DFT results

Q: What does HSE06 give for cubic NbHf₃C₄ [Pm3̄m] (same cell size and shape as Hf₃ZrC₄)?
A: The calculated band gap is 0.00 eV.

Task: estimate the SOGGA result for Ti3Zn2Ge [P4/mmm].
Answer: calculated band gap 0.00 eV

Task: estimate the HSE06+D3 result for orthorhombic InPS₄ [I222] (remark: doubtful: it relaxed to a cell whose proportions differ from the given one's by over 8%).
Answer: calculated band gap 3.43 eV
As measured, InPS4 (I-4) has a band gap of 3.44 eV.

Q: What does HSEsol+SOC give for orthorhombic Ga₂NSb [Pmc2₁] (pressure: 6 GPa)?
A: The calculated band gap is 0.00 eV.

Q: What does HSE06 give for tetragonal HfCo₂Si₂ [I4/mmm] (ε_biax = +0.75% in the (100) plane)?
A: The calculated band gap is 0.00 eV.

Task: estimate the PBEsol result for trigonal TiHfWO₆ [P312].
Answer: calculated band gap 0.00 eV

Q: What does GFN1-xTB (tight binding) give for 2H-WS2 [P63/mmc] (-2% biaxial strain in the (0001) plane) (remark: doubtful: it relaxed to a cell whose proportions differ from the given one's by over 8%)?
A: The calculated band gap is 1.84 eV.
Experimentally, unstrained WS2 (P63/mmc) has a band gap of 1.35 eV (indirect, bulk).

Q: What does HSE06+D3(BJ) give for hexagonal NdHI₂ [P6₃/mmc]?
A: The calculated band gap is 2.93 eV.

Q: What does HSE06 give for tetragonal InLaTe [P4/nmm]?
A: The calculated band gap is 0.00 eV.

Q: What does SOGGA give for AgGeP [R3m] (on the lattice of AgSiP)?
A: The calculated band gap is 0.00 eV.

Q: What does mTASK give for hexagonal ScCsS₂ [P6₃/mmc] (pressure: 3 GPa)?
A: The calculated band gap is 3.12 eV.

Q: What does mBJ give for tetragonal MoBaO₄ (+1.6% strain applied along the [100] axis)?
A: The calculated band gap is 4.72 eV.
Experimentally, unstrained MoBaO4 (scheelite, I41/a) has an optical gap of 4.5 eV (powder, ball-milled 5 h at 500 rpm, crystallite size 24 nm, UV-Vis absorption).

Q: What does r2SCAN+SOC give for tetragonal InAu₃Ba [I4mm]?
A: The calculated band gap is 0.00 eV.

Task: estimate the HSE06 result for tetragonal GaAgSe₂ [P4̄m2].
Answer: calculated band gap 0.91 eV
As measured, GaAgSe2 (chalcopyrite, I-42d) has a band gap of 1.83 eV (300 K).

Q: What does LDA give for rhombohedral InAuSb [R3̄m]?
A: The calculated band gap is 0.00 eV.

Task: estimate the PBEsol result for orthorhombic Be₂PN₃ [Cmc2₁] (under uniaxial strain of +1.5% in the [001] direction, other dimensions fixed).
Answer: calculated band gap 4.71 eV

Q: What does HSE06 give for monoclinic PtLi₂K₂O₄ [C2/m] (+0.5% strain applied along the [001] axis)?
A: The calculated band gap is 3.15 eV.

Task: estimate the HSE06 result for tetragonal GaV₂Ta [P4/mmm].
Answer: calculated band gap 0.00 eV

Q: What does HSE06 give for trigonal Ge₃N₄ [P31c]?
A: The calculated band gap is 3.81 eV.

Task: estimate the PBEsol result for SnGe4Si7 [P3m1].
Answer: calculated band gap 0.00 eV

Q: What does HSE06 give for cubic ReV₃ [Fm3̄m]?
A: The calculated band gap is 0.00 eV.
As measured, ReV3 (A15, Pm-3n) has a band gap of 0 eV (a metal, no gap).

Task: estimate the HSE06 result for orthorhombic Al₄P₂AsSb [Pmm2] (pressure: 1.5 GPa).
Answer: calculated band gap 1.07 eV

Task: estimate the ωB97X result for rhombohedral TaLaBa₂O₆ [R3̄] (+2.4% strain applied along the [11̄00] axis) (remark: doubtful: the cells may differ in a second way, such as a distortion that only some of them made, so their differences needn't come from the stated change).
Answer: calculated band gap 10.16 eV

Q: What does vdW-DF-cx give for monoclinic BiSbSe₂Te [P2₁/m] (pressure: 3 GPa)?
A: The calculated band gap is 0.21 eV.
When BiSbSe2Te (phase not stated) at ambient pressure is measured, the band gap is 0.3 eV (single crystal, approximate, bulk gap of topological insulator).

Q: What does PBEsol give for trigonal TiSiC₂ [P3m1] (-1% strain applied along the [0001] axis)?
A: The calculated band gap is 1.03 eV.

Task: estimate the HSE06 result for trigonal AlNaS₂ [P3̄m1].
Answer: calculated band gap 3.71 eV

Q: What does HSE06 give for trigonal Al₄In₂P₃Sb₃ [P3m1]?
A: The calculated band gap is 0.31 eV.

Q: What does HSE06 give for orthorhombic AlGaSb₂ [Pmm2]?
A: The calculated band gap is 1.28 eV.

Task: estimate the PBEsol+SOC result for monoclinic Ni₄Co₄RuCu [P2/m].
Answer: calculated band gap 0.00 eV

Q: What does HSE06 give for hcp Rb [P63/mmc]?
A: The calculated band gap is 0.00 eV.
When Rb (Im-3m) is measured, the band gap is 0 eV (a metal, no gap).

Q: What does PBEsol+SOC give for orthorhombic Ru₂C [Pnnm] (same cell size and shape as Co₂C)?
A: The calculated band gap is 0.00 eV.

Task: estimate the r2SCAN result for tetragonal Al₄Co₃Pt [P4/mmm].
Answer: calculated band gap 0.00 eV